Q: What does DFT (r2SCAN) give for Ti1 W2 (Cmmm)?
A: The density of states N(E) averaged over approximately EF ± 0.2 eV is 0.892 states/eV per atom.

Q: What does DFT (r2SCAN) give for Bi2 Fe2 O12 Pb2 Ti1 Zr1 (C2) (remark: not the ground state)?
A: The average distance from Ti to its 5 nearest neighbors is 1.928 Å and the average distance from Zr to its 5 nearest neighbors is 2.046 Å.

Q: What does PBE+D3(BJ) give for an ultrathin sheet of Hf1 Mo1 S4 (Pm) (1-layer)?
A: The average distance from each atom to its closest neighbor is 2.448 Å, the vertical distance between the top and bottom atoms is 3.176 Å, the a is 3.298 Å and the length of lattice vector b is 5.835 Å.

Q: What does HSE06@PBE give for zinc silicon nitride (11-20) (R3m) (9.3 Å slab)?
A: The calculated Eg is 2.47 eV.

Task: estimate the MACE-MPA-0 (machine-learned potential) result for fct PtFe.
Answer: E_f -0.23 eV per atom
Experiment gives it a formation enthalpy of -45.9 kJ/mol (give or take 0.02).

Q: What does DFT (PBE) give for S4 Sn1 Zr1 (1 1 0) (Imma) (5.1 Å slab)?
A: The calculated Eg^dir is 1.097 eV.

Q: What does MACE-MPA-0 (machine-learned potential) give for Lu2 O1 S5 Y2 (C2)?
A: The mean atomic volume is 22.5 Å³/atom.

Q: What does DFT (LDA) give for an ultrathin sheet of Sb2 Sn1 Te4 (R-3m) (2-layer-thick film)?
A: The cleavage energy Ecl is 0.32 J m⁻².